Compound; Space group; Theory; Remark; Result; measured
PuPdAs; P63/mmc; DFT-r2SCAN; -; calculated band gap E_g 0.00 eV; -
Pr2Y4O9; Cm; DFT-r2SCAN; 4f moments left out; magnetic moment 0.00 μB/atom; -
CrMoF6; P21/c; r2SCAN+U; -; enthalpy of formation -2.91 eV/atom; -
CsFeF3; I4/mcm; r2SCAN+U; -; atomic volume 15.7 Å³/atom; CsFeF3 (P63/mmc): volume = 16.31 Å³/atom (diffraction)